Calculated properties

1. Mg₂Be₂ON₂ (space group R-3m, rhombohedral): r2SCAN calculated least direct gap 4.75 eV
2. Ni₂SiS₄ (space group Fd-3m, cubic): HSE06 calculated least direct gap 1.97 eV
3. Sb₂Se₂S (space group P-3m1, trigonal): HSE06 calculated least direct gap 0.39 eV; vs experiment: Sb2Se2S (alloy, Pnma): band gap 1.25 eV (nanostructure, optical absorption)
4. YPaO₄ (space group I4₁/amd, tetragonal): r2SCAN calculated least direct gap 3.39 eV
5. NaMoGeP3 (space group P3m1): HSE06 calculated least direct gap 0.99 eV
6. BaO (space group P4₂/mnm, tetragonal): r2SCAN calculated least direct gap 2.22 eV; vs experiment: BaO (NaCl type, Fm-3m): smallest direct gap 3.98 eV (single crystal, 2 K, direct gap at X point)
7. MgZr(BO₃)₂ (space group R-3, rhombohedral): HSE06 calculated least direct gap 6.17 eV
8. Pb2TiTcO6 (space group C2/m): HSE06 calculated least direct gap 2.32 eV
9. GaTiAsO6 (space group Pnc2): r²SCAN+rVV10 calculated least direct gap 2.84 eV
10. ZnGeSiO₅ (space group Pcca, orthorhombic): r2SCAN calculated least direct gap 3.74 eV
11. YNb₃O₆ (space group R32, rhombohedral): HSE06 calculated least direct gap 2.33 eV
12. KCo₂Te₂ (space group Cmmm, orthorhombic): r2SCAN calculated least direct gap 0.58 eV, calculated band gap with spin-orbit coupling 0.49 eV